Simulation summary

- SrCaMn2O6 (strontium calcium manganese oxide) [P4/mmm]: r²SCAN (remark: not the ground state) net magnetization 0.61 μB/atom
- Ni2OSBr2 [Pmm2]: LDA net magnetization 0.05 μB/atom
- TiOHCl [Pmm2], -1.6% biaxial strain in the (001) plane: LDA net magnetization 0.06 μB/atom
- manganese telluride [P6_3/mmc]: HSEsol net magnetization 2.05 μB/atom
- VNbO4 (vanadium niobium oxide) [P-42_1m], spins ferromagnetic: rSCAN net magnetization 0.33 μB/atom
- Nb2TiVO8 (niobium titanium vanadium oxide) [Cm]: GGA-PBEsol net magnetization 0.18 μB/atom
- NaMn7O7F [P3m1]: GGA-PBE (remark: not the ground state) net magnetization 2.19 μB/atom
- intermetallic GdFe6Al6 [Immm]: PBE+U net magnetization 0.22 μB/atom; vs experiment: Gd(Fe0.50Al0.50)12 (alloy, ThMn12 type, I4/mmm): saturation moment per atom 0.162 μB (300 K, magnetization)
- FeB2 [P6/mmm], +2.4% uniaxial strain along [0001]: r²SCAN net magnetization 0.65 μB/atom
- bismuth ferrite [R3c], +1.5% biaxial strain in the (0001) plane: WC (remark: not the ground state) net magnetization 0.75 μB/atom; vs experiment: BiFeO3 (perovskite): saturation moment per atom 0.01 μB (in a saturating field, 5 K, weak ferromagnetism of canted antiferromagnet, epitaxial film, SQUID magnetometry)
- AsVTe4 [Cmmm], at 0.5 GPa: GGA-PBEsol net magnetization 0.15 μB/atom
- Cu2GeSiO6 [R3]: LDA net magnetization 0.20 μB/atom
- CrRu3Si4 (chromium ruthenium silicide) [R3]: GGA-PBEsol net magnetization 0.17 μB/atom
- Y2MnSe4 (yttrium manganese selenide) [P3m1], at 1.5 GPa: PW91 net magnetization 0.71 μB/atom
- double perovskite Ba2MnMoO6: PBE+U net magnetization 0.00 μB/atom
- MgCoO2 [R-3m], at 8 GPa: GGA-PBEsol net magnetization 0.75 μB/atom
- Mg3FeF8 (magnesium iron fluoride) [Cmmm]: TPSS net magnetization 0.33 μB/atom
- cubic SrVO3 [Pm-3m], -1.5% biaxial strain in the (110) plane: PW91 (remark: doubtful) net magnetization 0.08 μB/atom
- copper cobaltite [R3m]: revPBE net magnetization 0.14 μB/atom
- VAsCl, 2D slab: GGA-PBEsol net magnetization 0.31 μB/atom
- L12 CoPd3, on the lattice of Pd3Ir: PW91 net magnetization 0.79 μB/atom; vs experiment: unstrained CoPd3 (alloy, Fm-3m): saturation moment per atom 0.85 μB (magnetic induction)
- intermetallic Fe6GaSn [P4/mmm]: GGA-PBE net magnetization 1.67 μB/atom
- L10 iron palladium: GGA-PBE net magnetization 1.67 μB/atom; vs experiment: Fe0.5Pd0.5 (alloy, Fm-3m): saturation moment per atom 1.604 μB
- W3VSe4Te4 [P3m1]: HSE net magnetization 0.08 μB/atom
- Mg2CoAlO5 [Ima2]: PBE+U net magnetization 0.00 μB/atom
- ScVAs3I3 [Pm], +2.4% biaxial strain in the (001) plane, other dimensions held: PBE+D3(BJ) net magnetization 0.27 μB/atom
- SrNiBO4 [Ccc2]: PBE+U net magnetization 0.00 μB/atom
- Co2CrSi (cobalt chromium silicide) [Fm-3m]: GGA-PBE net magnetization 1.00 μB/atom
- TiCr3N4 (titanium chromium nitride) [Pm-3m]: HSEsol (remark: not the ground state) net magnetization 1.03 μB/atom
- Mn2CoNi [Pmmm], +1% biaxial strain in the (001) plane: GGA-PBEsol net magnetization 0.00 μB/atom
- MgMnO2 [P3m1]: GGA-PBE (remark: not the ground state) net magnetization 1.25 μB/atom
- Ni2Pb3O8 (nickel lead oxide) [C2]: r²SCAN net magnetization 0.00 μB/atom